Simulation summary

| formula | space group | system | method | remark | result | experimental value |
|---|---|---|---|---|---|---|
| Al3InP4 | P-43m, cubic | +1% uniaxial strain parallel to [001] | PBE+D3(BJ) | - | mean atomic volume 21.8 Å³/atom | - |
| Pb3MgSnS5 | I4mm | on the lattice of Pb3CdSnS5 | PBEsol | - | mean nearest-neighbour (NN) spacing 2.695 Å; average distance from the Mg site to its 6 nearest neighbors 2.779 Å | - |
| calcium orthostannate | Pbam, orthorhombic | -1% uniaxial strain parallel to [001] | PBE | - | minimum optical phonon frequency ω_min at the Γ point (imaginary modes negative) 100.2 1/cm | - |
| fluorite-type SnO2 | Fm-3m | - | r2SCAN | - | theoretical minimum direct band gap 2.216 eV | SnO2 (P42/mnm): band gap = 3.7 eV (n-type) |
| FeNiH4 | Cmmm | - | PBEsol | - | density of states within about 0.2 eV of the Fermi energy 0.629 states/eV per atom; spin polarization near the Fermi level -74.30 %; maximum site-projected spin moment 2.183 μB | - |
| Sc2In | P63/mmc | +1% biaxial strain in the (11-20) plane | PBEsol | - | a 5.020 Å; cell parameter along the c axis 6.263 Å; calculated density 5.017 g cm⁻³; mean nearest-neighbour (NN) spacing 2.965 Å; smallest first-neighbour distance of scandium 2.881 Å; longest Sc bond length in the first coordination shell 3.320 Å | unstrained Sc2In (P63/mmc): a = 5.05, c = 6.3 Å (powder) |
| InGaAlSb3 | P3m1, trigonal | +2.25% uniaxial strain parallel to [1-100] | PBE | - | mean atomic volume 32.6 Å³/atom | - |
| WMoS2Se2 | P-6m2, hexagonal | biaxially strained by -3% in the (0001) plane | LDA | - | strain energy Es 30.64 meV per atom; ⟨σ∥⟩ (tension positive) -9.221 GPa | - |
| Cs2LiInCl6 | Fm-3m, cubic | - | WC | - | mean atomic volume 27.2 Å³/atom | Cs2LiInCl6 (R-3m): volume = 28.02 Å³/atom (diffraction) |
| Ir2CoNiAl4 | P4/mmm, tetragonal | - | PBEsol | - | density of states within about 0.2 eV of the Fermi energy 0.416 states/eV per atom; spin polarization near the Fermi level 16.77 %; maximum site-projected spin moment 0.392 μB | - |
| GaScN2 | P3m1, trigonal | - | PBE0 | - | theoretical bandgap 4.19 eV | - |
| α-cadmium indium selenide | - | biaxially strained by +0.5% in the (001) plane | r2SCAN | - | strain component in the direction normal to (001) -0.579 % | - |
| HfTi3Si2Ge2 | Pm | -3.6% uniaxial strain along [100] | PBE | - | density of states within about 0.2 eV of the Fermi energy 0.294 states/eV per atom; strain energy Es 16.38 meV per atom; axial stress under uniaxial loading (tensile positive) -8.966 GPa | - |
| Hf9Re3MnP | P63/mmc | - | PBE | - | a 8.492 Å; cell parameter along the c axis 8.541 Å | - |
| Zr3Cu4Pb2 | P-62m, hexagonal | - | TPSS | - | density of states within about 0.2 eV of the Fermi energy 0.448 states/eV per atom | - |
| In2GaAlAs4 | R3m | - | LDA | - | formation energy -0.28 eV atom⁻¹ | - |
| Pb4CdSe3Te2 | Cm, monoclinic | - | PBE | - | minimum optical phonon frequency ω_min at the Γ point (imaginary modes negative) 25.93 1/cm | - |
| Ca4PBiO | I4mm, tetragonal | - | PBE | - | minimum optical phonon frequency ω_min at the Γ point (imaginary modes negative) 77.09 1/cm | - |
| TaNbC | P-3m1, trigonal | biaxially strained by +0.75% in the (11-20) plane | PET-OMat-S (machine-learned potential) | - | strain energy Es 2.366 meV per atom; ⟨σ∥⟩ (tension positive) 3.444 GPa | - |
| TlGaBi2 | P-4m2, tetragonal | - | MACE-MPA-0 (machine-learned potential) | doubtful | minimum optical phonon frequency ω_min at the Γ point (imaginary modes negative) -28.88 1/cm | - |
| RhCo2Ni | P4/mmm, tetragonal | - | r2SCAN | doubtful: it includes the strain energy of another functional's geometry | formation energy 0.03 eV atom⁻¹ | - |
| ScInGa2O6 | R3, rhombohedral | biaxially strained by -1.5% in the (0001) plane | PBE | - | theoretical bandgap 3.23 eV | - |
| L10 iron platinum | - | biaxially strained by -0.5% in the (001) plane | PBE | - | total magnetic moment per atom 1.63 μ_B/atom | unstrained FePt (P4/mmm): net moment = 1.7 μB/atom |
| K2MgSnF6 | C2/m, monoclinic | - | PBE | - | theoretical minimum direct band gap 3.077 eV | - |
| Sr2PdAu3Ge4 | C222, orthorhombic | - | r2SCAN | - | a 6.378 Å; b 10.31 Å; cell parameter along the c axis 6.394 Å; calculated density 9.185 g cm⁻³; mean nearest-neighbour (NN) spacing 2.738 Å | - |
| rock-salt TiC | Fm-3m | at 4 GPa | PBEsol | - | density of states within about 0.2 eV of the Fermi energy 0.149 states/eV per atom | - |
| delta2-molybdenum mononitride | - | uniaxially strained by +4.5% along [11-20], zero transverse strain | PBEsol | - | theoretical bandgap 0.00 eV | unstrained MoN (phase not stated): band gap = 0 eV (a metal, no gap) |
| AuSbSe2 | C2/m, monoclinic | - | PBE | - | formation energy -0.07 eV atom⁻¹ | - |
| EuRhIn | Pnma, orthorhombic | - | PBE+U | - | a 7.586 Å; b 4.384 Å; cell parameter along the c axis 8.550 Å | a = 7.444 Å (X-ray diffraction, on the paper's own axes) |
| BeSe | Fm-3m | - | PBEsol | - | calculated density 5.045 g cm⁻³; mean nearest-neighbour (NN) spacing 2.437 Å; a 4.875 Å; minimum pair distance r_min around Be sites 2.437 Å | BeSe (sphalerite, F-43m): density = 4.315 g/cm³ |
| Hf2VPtSi4 | Pm, monoclinic | uniaxially strained by +2% along [100], zero transverse strain | PET-MAD-S 1.6 (machine-learned potential) | - | strain energy Es 4.752 meV per atom; axial stress under uniaxial loading (tensile positive) 4.662 GPa | - |
| Cs2CdSe2O6 | R-3m | +1.5% biaxial strain in the (10-10) plane | LDA | - | electron band mass 0.61 m0 | - |